First-principles data

Within HSE, neutral V_Ge (site 1 of 2) in BaIr4Ge6 (space group No. 121) (33-atom cell, from the pure elements) (remark: doubtful: it includes the strain energy of another functional's geometry) is found to have a formation energy of 1.17 eV.

The (110) surface of Sc2InAlN4 (space group P4/mmm) (4.4 Å film) was studied in HSE, where its calculated band gap equals 1.47 eV.

A two-dimensional (2D) nanosheet of In5GaTeSe5 was studied in HSE, where its calculated widest gap near the Fermi level equals 2.175 eV and its calculated gap between filled and empty levels equals 2.175 eV.

Within GGA-PBEsol, InGaN2 (space group No. 7) is found to have a calculated widest gap near the Fermi level of 0.522 eV and a calculated gap between filled and empty levels of 0.522 eV. As measured, In0.5Ga0.5N (alloy, wurtzite, P63mc) has a band gap of 1.75 eV (film, 295 K, optical absorption).